At the AM05 level, Hf2S in No. 194 (-0.5% biaxial strain in the (11-20) plane) shows a mean density of states in a window of roughly ±0.2 eV centred on E_F of 0.432 states/eV per atom. According to GW (G0W0@PBEsol), Be2CaAs2 in No. 164 (+2% uniaxial strain along [0001]) has a computed bandgap of 1.43 eV. According to DFT-PBE, BiAlCo2 in No. 4 (+1% uniaxial strain along [010]) has a computed bandgap of 0.00 eV. At the DFT-PBEsol level, ordered HfSn0.5Si0.25Ge0.25O4 in No. 115 (+1.6% uniaxial strain along [110]) shows a strain energy per atom of 0.939 meV per atom and a longitudinal stress in uniaxial tension (+) or compression (−) of 1.674 GPa. According to DFT-PBE, TiO2 in P6222 (remark: without LO-TO splitting) has a highest phonon wavenumber at q = 0 (without LO–TO splitting) of 953 cm-1. Experimentally, TiO2 (rutile, P42/mnm) has a highest zone-centre phonon of 826 cm⁻¹ (B2g, highest Raman-active mode). At the MACE-MPA-0 (machine-learned potential) level, VNb2Ti2N5 in No. 160 shows a bulk modulus of 271 GPa. At the PET-OMAD-S (machine-learned potential) level, BaGe in No. 63 shows an average volume per atom of 31.9 Å³ per atom. Experimentally, BaGe (Cmcm) has a volume of 32.45 Å³/atom (diffraction). At the hybrid DFT (HSE06) level, BiI in No. 225 shows a computed bandgap of 0.00 eV. Experimentally, BiI (C2/m) has a band gap of 0.09 eV (ARPES). According to rev-vdW-DF2, NbSe2 in No. 164 (on the lattice of NbS2) has a lowest zone-center optical phonon frequency (negative if imaginary) of 159.7 cm-1. According to DFT-PBE, pyrite-type PdAs2 has a Poisson's ratio (Voigt–Reuss–Hill average) of 0.301, a longitudinal wave velocity of the polycrystalline aggregate of 4.854 km/s, a speed of sound (shear waves, polycrystal) of 2.589 km/s and an elastic Debye temperature θ_D of 324.6 K. At the r²SCAN+rVV10 level, ordered MnS0.5Te0.5 in No. 6 (remark: doubtful: it includes the strain energy of another functional's geometry) shows an E_f of -0.74 eV per atom. At the DFT (LDA) level, ordered Cd0.75Zn0.25Se in No. 8 shows a lowest zone-center optical phonon frequency (negative if imaginary) of 33.46 cm-1. According to PET-OMat-S (machine-learned potential), ordered Ga0.5Al0.5P in No. 160 (+2.4% shear strain between [0001] and [1-100]) has a strain energy per atom of 1.455 meV per atom and a shear stress of 0.907 GPa. According to PBEsol+D3(BJ), wurtzite GaN in P63mc (started as wurtzite) (remark: doubtful: it includes the strain energy of another functional's geometry) has an E_f of -0.59 eV per atom. In the lab, it shows a formation enthalpy of -37.7 kcal/mol (standard heat of formation extracted from N2 equilibrium pressure curve, equilibrium N2 pressure). According to DFT-PBE, hexagonal FeGe in P6/mmm (spins ferromagnetic) has a magnetic moment of 0.68 μB/atom. When FeGe (B20, P213) is measured, the saturation moment per atom is 0.5 μB (bulk, field-saturated helimagnet). At the DFT (r2SCAN) level, ordered Sn0.5Si1.5Ge3Pb in No. 157 (-2.4% biaxial strain in the (0001) plane, other dimensions held) shows a computed bandgap of 0.00 eV. According to DFT-PBE, Fe9Mn2V6B5 in No. 8 has a magnetic moment of 0.23 μB/atom. At the DFT-PBE level, ordered Ba0.5Ca0.5F2 in No. 123 (+2% biaxial strain in the (001) plane) shows a m_e* of 0.59 m_0. At the optB86b-vdW level, AlAg2Co2As in No. 156 (+1.5% uniaxial strain along [0001]) shows an average volume per atom of 15.0 Å³ per atom. According to revTPSS, CuCo in No. 156 (on the lattice of CoAl) has a magnetic moment of 0.88 μB/atom. According to DFT-PBEsol, NbP in No. 187 has an elastic constant C33 of 413.1 GPa and an elastic constant C44 of 198.2 GPa. At the GFN1-xTB (tight binding) level, Bi2Te3 in No. 166 (-1.5% biaxial strain in the (0001) plane) shows a strain energy per atom of 1.845 meV per atom and a mean biaxial stress (tension positive) of -0.652 GPa. At the DFT (r2SCAN) level, In3NP2 in No. 6 shows an average volume per atom of 21.9 Å³ per atom. At the DFT (LDA) level, B4N3As in Imm2 (on the lattice of B4N3P) shows a computed bandgap of 0.00 eV. At the DFT (r2SCAN) level, ordered ZnS0.625Se0.375 in No. 156 (+1% uniaxial strain along [1-100]) shows a computed lowest direct band-gap energy E_dir of 1.991 eV. According to PET-OMat-S (machine-learned potential), LaKSTe in No. 160 (remark: without LO-TO splitting) has a highest phonon wavenumber at q = 0 (without LO–TO splitting) of 197 cm-1. According to MACE-MPA-0 (machine-learned potential), FeTe2 in No. 164 (remark: doubtful: it includes the strain energy of another functional's geometry) has an E_f of -0.07 eV per atom. Experiment gives FeTe2 (ε, Pnnm) a formation enthalpy of -17.3 kcal/mol (298 K). According to rev-vdW-DF2, Ba2YNbO6 in Fm-3m (remark: doubtful) has a hole effective mass (harmonic mean over directions) of 1.325 m_0. At the DFT-PBEsol level, HfScC2 in No. 166 shows a mean density of states in a window of roughly ±0.2 eV centred on E_F of 0.450 states/eV per atom and a ⟨v_F⟩ of 5.893 10⁵ m/s. According to DFT (r2SCAN), ZrNb2MoN4 in Cm (+3% biaxial strain in the (100) plane, other dimensions held) has a computed bandgap of 0.00 eV. According to HSE06@PBE, CdZnSe2 in P-4m2 has a computed lowest direct band-gap energy E_dir of 1.560 eV. When CdZnSe2 (alloy, F-43m) is measured, the band gap is 2.1 eV (experimental value quoted from Adachi's 2009 compilation). At the DFT-PBE level, Ni2PdCo2 in No. 166 (remark: doubtful: it includes the strain energy of another functional's geometry) shows an E_f of 0.10 eV per atom.